First-principles data

Formula; Space group; Case; Functional; Remark; Result; measured
c-boron phosphide; -; Cr on the B site (Cr_B), site fraction 1/27; DFT-PBEsol; -; "net μ_spin per cell 1 μ_B; highest spin moment of any atom 0.930 μ_B"; -
monoclinic KNaCuAs; P2₁/m, monoclinic; Ag on the Cu site (Ag_Cu), site fraction 1/8; DFT-HSE06; -; "calculated max. energy gap near EF 1.508 eV; calculated ε(lowest unoccupied) − ε(highest occupied) 1.508 eV"; -
monoclinic SrS₂ (strontium disulfide); C2/c, monoclinic; P on the S site (P_S), site fraction 1/16; HISS; doubtful; calculated max. energy gap near EF 1.511 eV; SrS2 (C2/c): band gap = 2.47 eV (nanostructure, diffuse reflectance)
ScAgTe2; P2/m; neutral Te vacancy (site 2 of 2), 32-atom cell, from the pure elements; DFT-HSE06; doubtful: it includes the strain energy of another functional's geometry; E_form 2.02 eV; -
triclinic RuOs₂P₁₂; P1̄, triclinic; -; DFT-r2SCAN; -; "calculated density 6.050 g/cm^3; average distance from each atom to its closest neighbor 2.209 Å; lattice constant a 4.726 Å; b lattice parameter 7.172 Å; unit cell dimension c 7.563 Å; mean separation ⟨d⟩ between osmium and its 6 closest neighbors 2.379 Å"; -
monoclinic Sr₂YScAg₂S₂Se₄; C2/m, monoclinic; -; PET-OMat-S (machine-learned potential); -; heat of formation -1.49 eV atom⁻¹; -
orthorhombic Rb₂Cu₂HfTe₄; C222, orthorhombic; -; PET-OMat-S (machine-learned potential); -; volume per atom 32.7 A^3/atom; -
SnSi9; I-4; neutral Sn vacancy, 40-atom cell; DFT-r2SCAN; -; "average displacement of first-nearest-neighbor atoms away from the defect site -0.167 Å; maximum host-atom displacement 0.167 Å"; -